Computed values

formula, symmetry, case, measured, functional, remark, result
In3GaTe3Se, Immm, +0.8% uniaxial strain along [100], -, LDA, -, electronic density of states near the Fermi level (within about 0.2 eV) 0.424 states/eV per atom
orthorhombic As1 P1 Sn1 Zn1, I212121, -, -, HSE06@PBE, -, calculated Eg (direct) 0.829 eV
orthorhombic Na2 O4 Te1, Fddd, -, -, GGA-PBE, -, static k value 8.5
Heusler MnNi2Sb, Fm-3m, -, a = 6 Å (diffraction), LDA, -, unit cell dimension a 5.900 Å; ρ_calc 9.509 g/cm^3; mean nearest-neighbour distance 2.555 Å
monoclinic ordered InSe0.875S0.125, Cm, -, -, LDA, doubtful: it includes the strain energy of another functional's geometry, E_form -0.48 eV/atom
monoclinic LiCu3Al4O8 (lithium copper aluminum oxide), C2, -0.5% (010) biaxial strain, -, GGA-PBEsol, -, CBM effective mass 0.63 m₀
rhombohedral Al6 C3 P2, R-3m, -, -, MACE-MPA-0 (machine-learned potential), -, lowest zone-center optical phonon frequency (negative if imaginary) 62.55 cm-1
orthorhombic Rh-Co compound RhCo3, Pmm2, uniaxial strain ∥ [001]: -3%, -, MACE-MPA-0 (machine-learned potential), -, volume per atom 11.8 Å3/atom